Simulation summary

[PET-OMat-S (machine-learned potential)] CdAs2 [I4122], -2.4% biaxial strain in the (001) plane: energy relative to the unstrained cell = 4.263 meV/atom, mean in-plane stress, positive in tension = -1.129 GPa
[LDA] rock-salt rubidium iodide [Fm-3m, no. 225]: longitudinal speed of sound in a polycrystal = 2.422 km/s, transverse speed of sound in a polycrystal = 1.262 km/s, elastic Debye temperature = 118.1 K; vs experiment: longitudinal speed of sound = 2.24 km/s (B1, polycrystal), transverse speed of sound = 1.16 km/s (B1, polycrystal), Debye temperature = 103 K (from elastic constants)
[r2SCAN+D4] SrMg2As2 [P-3m1, no. 164], lattice parameters set to CaMg2As2 values: theoretical band gap = 1.5 eV
[r²SCAN] NbC2 [P6/mmm]: volume = 9 Å³ per atom
[rSCAN] YGaN2 [P3m1] (remark: doubtful): hole mass (harmonic mean over directions) = 8.838 m_e
[PET-MAD-S 1.6 (machine-learned potential)] TaNi2 [I4/mmm], +2% uniaxial strain along [110], other dimensions held: energy relative to the unstrained cell = 5.627 meV/atom, uniaxial stress, positive in tension = 6.891 GPa
[GGA-PBEsol] sellaite (magnesium fluoride), under 6 GPa: lowest optical phonon at the zone centre (negative if imaginary) = 47.37 cm⁻¹, mean lattice thermal conductivity at 300 K = 21.14 W/(m K), lattice thermal conductivity across the c axis at 300 K = 17.55 W/(m K), lattice thermal conductivity along the c axis at 300 K = 28.33 W/(m K), mean lattice thermal conductivity at 300 K with a single isotope of each element = 21.41 W/(m K); vs experiment: MgF2 (P42/mnm) at ambient pressure: thermal conductivity = 14.6 W/(m K) (329 K), thermal conductivity = 21 W/(m K) (single crystal, in the basal plane), thermal conductivity = 30 W/(m K) (single crystal, along c)
[GGA-PBEsol] WTaC2 [Imm2, no. 44], lattice parameters set to WMoC2 values: phonon-limited resistivity at 300 K = 25 μΩ cm
[PET-OMAD-S (machine-learned potential)] perovskite KMgF3 [Pm-3m], +1.6% biaxial strain in the (001) plane: energy relative to the unstrained cell = 2.977 meV/atom, mean in-plane stress, positive in tension = 2.265 GPa
[vdW-DF-cx] fluorite-type strontium fluoride, (110) plane strained biaxially by +1.5%, remaining dimensions unchanged: energy relative to the unstrained cell = 4.001 meV/atom, mean in-plane stress, positive in tension = 2.597 GPa
[HSE] rutile SnO2 [P42/mnm], at 1.5 GPa: theoretical band gap = 2.7 eV; vs experiment: SnO2 (P42/mnm): band gap = 3.5 eV (n-type electrode)
[PBEsol+D3(BJ)] ordered Ga0.5Al0.5Sb [P-4m2, no. 115], (001) plane strained biaxially by +2.4%, remaining dimensions unchanged (remark: doubtful: the gap is so narrow that the bands may be inverted): electron effective mass = 0.11 electron masses
[GGA-PBEsol] gallium arsenide (GaAs): bulk modulus = 70 GPa; vs experiment: bulk modulus = 74.8 GPa
[GGA-PBEsol] 3R-calcium disilicide [R-3m, no. 166]: elastic Debye temperature = 522.3 K
[PBE+D3(BJ)] cadmium chloride (CdCl2) [R-3m, no. 166], +1.2% (0001) biaxial strain: lattice constant a = 3.894 Å, lattice constant c = 17.23 Å, density = 4.035 g/cm³, mean distance to the nearest neighbour = 2.657 Å, shortest distance from Cd to its first shell of neighbours = 2.657 Å, longest distance from Cd to its first shell of neighbours = 2.657 Å; vs experiment: unstrained CdCl2 (R-3m): density = 4.08 g/cm³; unstrained CdCl2 (hexagonal, R-3m): a = 3.854, c = 17.46 Å
[CHGNet 0.3.0 (machine-learned potential)] rock-salt zirconium nitride, -3% (001) biaxial strain: lowest optical phonon at the zone centre (negative if imaginary) = 217.4 cm⁻¹